Computed values

We ran v2-sregTM on MgScAu$_4$Zn$_2$ (R$\bar{3}$m, No. 166) (R$\bar{3}$m configuration, 50% heteroatomic pairs) and found that its density of states within about 0.4 eV of the Fermi level is 0.374 states/eV per atom. When N (nitrogen) (P2$_1$, No. 4) is calculated with B1WC, the calculated band gap is 8.88 eV. Experiment gives N2 (Pa-3) an optical gap of 8.5 eV (film, 6 K, VUV absorption). We ran DFT (LDA) on PdS$_6$Br$_2$ (P$\bar{1}$, No. 2) (uniaxially strained by -1% along [001]) and found that its hole mass (harmonic mean over directions) is 1.303 m_e. We ran mBEEF on AlCuS$_2$ (R$\bar{3}$m, No. 166) and found that its calculated smallest direct gap is 2.501 eV. When AlCuS2 (I-42d) is measured, the band gap is 3.46 eV. We ran RPA@r2SCAN on ZrSn$_2$O$_6$ (P$\bar{3}$1m, No. 162) and found that its formation energy is -2.42 eV per atom. We ran SevenNet-0 (machine-learned potential) on Zn$_2$PbSe$_4$ (I$\bar{4}$2m, No. 121) and found that its lowest optical phonon at the zone centre (negative if imaginary) is 58.90 cm⁻¹. We ran hybrid DFT (HSE06) on Ir8Ni (I4/mmm) (+1.5% uniaxial strain along [100], other dimensions held) and found that its density of states within about 0.2 eV of the Fermi level is 0.869 states/eV per atom, its energy relative to the unstrained cell is 6.127 meV/atom and its uniaxial stress, positive in tension is 9.260 GPa. When MnIrCoSn (F$\bar{4}$3m, No. 216) is calculated with PET-OMat-S (machine-learned potential), the lowest optical phonon at the zone centre (negative if imaginary) is 158.0 cm⁻¹.